Simulation summary

DFT-LDA gives In1 Sb1 Se3 (space group R3m, no. 160) (on the lattice of BiSbSe3) a softest optical mode frequency at q = 0 (negative if unstable) of 44.11 cm⁻¹.
DFT (PBEsol) gives a 2D slab of Cd1 O6 Sn5 (remark: doubtful) an electron affinity (EA) of 3.25 eV.
PET-MAD-S 1.6 (machine-learned potential) gives MgCu2PbTe4 (space group I-4) (remark: without LO-TO splitting) a top zone-centre optical mode of 257 cm⁻¹.
DFT (r2SCAN) gives B4N3P (space group P-43m) a softest optical mode frequency at q = 0 (negative if unstable) of 499.6 cm⁻¹.
DFT-LDA predicts that Co1 Si1 (space group F-43m, no. 216) has a density of states N(E) averaged over approximately E_F ± 0.2 eV of 0.492 states/eV per atom.
r²SCAN+rVV10 gives C1 Si1 Sn2 (space group P-6m2, no. 187) a volume per atom of 25.1 A^3/atom.
r²SCAN+rVV10 predicts that fcc Pb has a density of states N(E) averaged over approximately E_F ± 0.2 eV of 0.477 states/eV per atom and a Fermi velocity averaged over the Fermi surface of 14.80 10⁵ m/s.
DFT-LDA predicts that Hg4SSe2Te (space group Amm2) has a formation energy per atom of -0.17 eV atom⁻¹.
PET-MAD-S 1.6 (machine-learned potential) gives ordered PbS0.2Se0.2Te0.6 (space group I4mm, no. 107) a formation energy per atom of -0.56 eV atom⁻¹.
DFT (PBE) gives Zr4Si3Ge (space group P2/m) (on the lattice of Ti4Si3Ge) a density of states N(E) averaged over approximately E_F ± 0.2 eV of 0.351 states/eV per atom.
SevenNet-0 (machine-learned potential) predicts that ordered SrHf0.5Zr0.5O3 (space group Fm-3m, no. 225) has a softest optical mode frequency at q = 0 (negative if unstable) of -159.9 cm⁻¹.
DFT (PBEsol) predicts that Co1 Ti2 (space group Fm-3m, no. 225) has a ρ of 5.499 g/cm³, an average distance from each atom to its closest neighbor of 2.475 Å, a lattice constant a of 5.717 Å and a mean bond length between the Ti site and its 4 nearest neighbours of 2.475 Å.
PET-OMat-S (machine-learned potential) predicts that Ge1 Pd3 Sn1 Zn3 (space group Pm, no. 6) (+2.4% biaxial strain in the (001) plane) has a volume per atom of 16.3 A^3/atom.
DFT (PBEsol) gives Co1 Ru1 Si2 (space group P2_1, no. 4) a total magnetic moment per atom of 0.19 Bohr magnetons per atom.
DFT (PBEsol) gives C1 N1 Zr2 (space group P4/mmm, no. 123) a softest optical mode frequency at q = 0 (negative if unstable) of 215.5 cm⁻¹.
PBE+D3 gives double perovskite Cs2CuBiCl6 (space group Fm-3m) a m_h* (harmonic average over directions) of 0.503 m0.
DFT (PBEsol) predicts that ordered AlP0.25As0.5Sb0.25 (space group Pm, no. 6) (-2.25% biaxial strain in the (010) plane) has a distance from phosphorus to the furthest atom in its first coordination sphere of 2.397 Å and an out-of-plane strain ε_⊥ for the (010) orientation of 1.751 %.
AM05 predicts that Fe5B2Si (space group I4/mcm) (-0.75% uniaxial strain along [001]) has a total magnetic moment per atom of 1.09 Bohr magnetons per atom. In experiments on unstrained Fe5B2Si (tetragonal Cr5B3 type, I4/mcm), the saturation moment per atom is 1.133 μB (ceramic, 5 K, SQUID magnetometry).
MACE-MPA-0 (machine-learned potential) predicts that Co2 Ru1 Si6 (space group P-3m1, no. 164) (+2% biaxial strain in the (11-20) plane) has an E(ε) − E(0) of 6.523 meV atom⁻¹ and an average in-plane normal stress (+ tensile, − compressive) of 3.675 GPa.
WC gives C2 Hf1 Si1 (space group P3m1, no. 156) (+3% biaxial strain in the (0001) plane, other dimensions held) an electron effective mass m* of 0.59 m0.
DFT (r2SCAN) predicts that ordered Hf0.75Ti0.25O2 (space group P-4m2, no. 115) has a volume per atom of 10.7 A^3/atom.
DFT-LDA predicts that h-WO3 (space group P6/mmm, no. 191) (at 6 GPa) has an electron effective mass m* of 0.24 m0. In the lab, WO3 (P21/c) at ambient pressure shows an electron mass of 0.9 m_e (298 K, approximate value).
rev-vdW-DF2 predicts that Cr1 S2 (space group P-3m1, no. 164) has a lattice constant a of 3.307 Å, a unit-cell parameter c of 5.306 Å, a ρ of 3.837 g/cm³, an average distance from each atom to its closest neighbor of 2.339 Å, a shortest center-to-vertex distance in the Cr coordination polyhedron of 2.339 Å and a distance from chromium to the furthest atom in its first coordination sphere of 2.339 Å.
DFT (PBEsol) predicts that Hf2 O6 Zr1 (space group I4/mmm, no. 139) (at 8 GPa) (remark: doubtful) has a m_h* (harmonic average over directions) of 0.702 m0.
DFT (PBE) predicts that Cd2SeTe (space group R3m) (+1% biaxial strain in the (0001) plane) has a softest optical mode frequency at q = 0 (negative if unstable) of 31.79 cm⁻¹.
DFT (PBEsol) predicts that Br1 Li4 N1 (space group P-43m, no. 215) (remark: without LO-TO splitting) has a top zone-centre optical mode of 733 cm⁻¹.
DFT (PBEsol) predicts that Mn1 Ni6 Pt5 (space group P4/mmm, no. 123) (-2% biaxial strain in the (001) plane) has a volume per atom of 12.5 A^3/atom.
rev-vdW-DF2 predicts that C3 Sn1 (space group P-4m2, no. 115) has a calculated VBM–CBM gap of 0.42 eV.
hybrid DFT (HSE06) gives Al3P2Sb (space group P3m1) a calculated VBM–CBM gap of 0.89 eV.
hybrid DFT (HSE06) predicts that ordered PbS0.25Se0.75 (space group Pmm2, no. 25) has a calculated min. direct gap of 0.783 eV.
DFT (PBE) predicts that ordered Ta1.5Nb1.5RuC2 (space group P-3m1, no. 164) (+1% uniaxial strain along [1-100]) has a density of states N(E) averaged over approximately E_F ± 0.4 eV of 0.548 states/eV per atom, an E(ε) − E(0) of 1.380 meV atom⁻¹ and a uniaxial normal stress (compression negative) of 3.468 GPa.
GFN1-xTB (tight binding) gives ordered Sn0.125Si0.875C (space group Cm, no. 8) (-4.5% uniaxial strain along [001]) a m_h* (harmonic average over directions) of 1.234 m0.